rhombohedral SnC [No. 160] / PBE / lattice parameter a 3.595 angstrom / unit-cell edge length c 44.07 angstrom / calculated density 6.603 g/cm^3 / average nearest-neighbour interatomic distance 2.201 angstrom / shortest C–neighbor distance in the first coordination shell 2.200 angstrom / d_max from C to its first coordination shell 2.208 angstrom
monoclinic AlMo4Mg [No. 12], -1.2% biaxial strain in the (001) plane / r2SCAN / lattice parameter a 9.570 angstrom / b 3.217 angstrom / unit-cell edge length c 6.584 angstrom / calculated density 7.552 g/cm^3 / average nearest-neighbour interatomic distance 2.667 angstrom / shortest Mg–neighbor distance in the first coordination shell 2.829 angstrom
tetragonal Nb5Ge3, -2% biaxial strain in the (001) plane / r2SCAN / lattice parameter a 6.549 angstrom / unit-cell edge length c 12.22 angstrom / calculated density 8.646 g/cm^3 / average nearest-neighbour interatomic distance 2.605 angstrom / shortest Nb–neighbor distance in the first coordination shell 2.552 angstrom / d_max from Nb to its first coordination shell 3.197 angstrom [experimental value: unstrained Nb5Ge3 (W5Si3 type, I4/mcm): a = 10.146, c = 5.136 Å, density = 8.55 g/cm³ (X-ray density)]
monoclinic SnGe3Se4 [No. 6], -1.5% uniaxial strain along [010] / rev-vdW-DF2 / lattice parameter a 4.480 angstrom / b 3.904 angstrom / unit-cell edge length c 11.19 angstrom / calculated density 5.536 g/cm^3 / average nearest-neighbour interatomic distance 2.614 angstrom / shortest Ge–neighbor distance in the first coordination shell 2.569 angstrom
FeCl2 [R-3m] / rev-vdW-DF2 / lattice parameter a 3.473 angstrom / unit-cell edge length c 17.58 angstrom / calculated density 3.439 g/cm^3 / average nearest-neighbour interatomic distance 2.450 angstrom [experimental value: a = 3.593, c = 17.58 Å (lawrencite, 298 K, X-ray diffraction), density = 3.16 g/cm³ (hexagonal, 298 K)]
orthorhombic WNbO4 [No. 65] / PBE / lattice parameter a 7.035 angstrom / b 7.101 angstrom / unit-cell edge length c 2.799 angstrom / calculated density 8.095 g/cm^3 / average nearest-neighbour interatomic distance 2.009 angstrom / shortest W–neighbor distance in the first coordination shell 1.973 angstrom
hexagonal Al9NiCa [No. 194] / PBE / lattice parameter a 7.564 angstrom / unit-cell edge length c 7.945 angstrom [experimental value: a = 7.6, c = 7.946 Å (diffraction)]
monoclinic ZrHfO4 [No. 7], -2% uniaxial strain along [010] / PBE / lattice parameter a 5.135 angstrom / b 4.974 angstrom / unit-cell edge length c 5.333 angstrom / calculated density 8.136 g/cm^3 / average nearest-neighbour interatomic distance 2.064 angstrom / shortest Zr–neighbor distance in the first coordination shell 2.021 angstrom
WS2 [P63/mmc], -1.5% uniaxial strain along [1-100] / PBE+D3(BJ) / lattice parameter a 3.121 angstrom / unit-cell edge length c 12.15 angstrom / calculated density 7.960 g/cm^3 / average nearest-neighbour interatomic distance 2.396 angstrom / shortest W–neighbor distance in the first coordination shell 2.396 angstrom / d_max from W to its first coordination shell 2.408 angstrom [experimental value: unstrained WS2 (hexagonal, P63/mmc): density = 7.6 g/cm³ (298 K); unstrained WS2 (tungstenite, P63/mmc): a = 3.154, c = 12.362 Å]
Sn2Si3 [Cm], +2% biaxial strain in the (001) plane / r2SCAN / lattice parameter a 14.00 angstrom / b 4.225 angstrom / unit-cell edge length c 10.22 angstrom / calculated density 4.094 g/cm^3 / average nearest-neighbour interatomic distance 2.506 angstrom / shortest Si–neighbor distance in the first coordination shell 2.398 angstrom
orthorhombic Ni4B3, -2% biaxial strain in the (001) plane / r2SCAN / lattice parameter a 11.61 angstrom / b 2.920 angstrom / unit-cell edge length c 6.648 angstrom / calculated density 7.878 g/cm^3 / average nearest-neighbour interatomic distance 1.972 angstrom / shortest Ni–neighbor distance in the first coordination shell 1.974 angstrom [experimental value: Ni4B3 (Pnma): a = 11.954, b = 2.982, c = 6.568 Å (diffraction, on the paper's own axes); unstrained Ni4B3 (o-Ni4B3, orthorhombic, Pnma): density = 7.55 g/cm³]
rock-salt InP [Fm-3m] / PBEsol / lattice parameter a 5.452 angstrom / calculated density 5.975 g/cm^3 / average nearest-neighbour interatomic distance 2.726 angstrom [experimental value: InP (cubic -43m, F-43m): density = 4787 kg/m³]
trigonal MoCrN2 [No. 156], -0.5% biaxial strain in the (0001) plane / PBEsol / lattice parameter a 2.747 angstrom / unit-cell edge length c 10.79 angstrom / calculated density 8.291 g/cm^3 / average nearest-neighbour interatomic distance 2.062 angstrom / shortest Mo–neighbor distance in the first coordination shell 2.106 angstrom / d_max from Mo to its first coordination shell 2.185 angstrom
cubic AgK2SbBr6 [No. 225] / r2SCAN / lattice parameter a 11.13 angstrom / calculated density 3.793 g/cm^3 / average nearest-neighbour interatomic distance 3.011 angstrom
tetragonal Co4DyB4 [No. 137] / PBE / lattice parameter a 5.002 angstrom / unit-cell edge length c 6.972 angstrom [experimental value: a = 5.026, c = 7.014 Å (298 K)]
InGa3Al2N6 [Cm], +2% uniaxial strain along [010] / PBEsol / lattice parameter a 11.77 angstrom / b 3.274 angstrom / unit-cell edge length c 7.616 angstrom / calculated density 5.418 g/cm^3 / average nearest-neighbour interatomic distance 1.936 angstrom / shortest Al–neighbor distance in the first coordination shell 1.899 angstrom
L12 FePd3 / PBE / lattice parameter a 3.887 angstrom / calculated density 10.61 g/cm^3 / average nearest-neighbour interatomic distance 2.749 angstrom / minimum pair distance r_min around Pd sites 2.749 angstrom [experimental value: a = 3.851 Å (cP4, L1_2 type)]
Sc2TiGeO7 [Cmc21] / PBE / lattice parameter a 3.631 angstrom / b 25.43 angstrom / unit-cell edge length c 5.361 angstrom / calculated density 4.327 g/cm^3 / average nearest-neighbour interatomic distance 1.911 angstrom
monoclinic VTaH [No. 8] / PBEsol / lattice parameter a 4.602 angstrom / b 3.222 angstrom / unit-cell edge length c 4.481 angstrom / calculated density 11.64 g/cm^3 / average nearest-neighbour interatomic distance 1.829 angstrom / lattice parameter β (conventional cell) 90.19 °
tetragonal AlTlHfAs2 [No. 115] / PBEsol / lattice parameter a 4.056 angstrom / unit-cell edge length c 7.915 angstrom / calculated density 7.137 g/cm^3 / average nearest-neighbour interatomic distance 2.724 angstrom
Ga4P3Sb [Amm2] / PBEsol / lattice parameter a 3.961 angstrom / b 7.940 angstrom / unit-cell edge length c 11.24 angstrom / calculated density 4.638 g/cm^3 / average nearest-neighbour interatomic distance 2.390 angstrom
monoclinic Ga2InAsSb2 [No. 8], +1.6% uniaxial strain along [100] / PBEsol / lattice parameter a 14.56 angstrom / b 4.307 angstrom / unit-cell edge length c 12.15 angstrom / calculated density 5.530 g/cm^3 / average nearest-neighbour interatomic distance 2.573 angstrom / shortest Sb–neighbor distance in the first coordination shell 2.620 angstrom
orthorhombic In3PAsSb [No. 44], +0.75% biaxial strain in the (001) plane / PBE / lattice parameter a 4.458 angstrom / b 4.458 angstrom / unit-cell edge length c 18.51 angstrom / calculated density 5.167 g/cm^3 / average nearest-neighbour interatomic distance 2.682 angstrom / shortest As–neighbor distance in the first coordination shell 2.688 angstrom
monoclinic MnInCa3O6 [No. 15] / PBE+U / lattice parameter a 8.956 angstrom / b 9.381 angstrom / unit-cell edge length c 6.715 angstrom / lattice parameter β (conventional cell) 90.80 °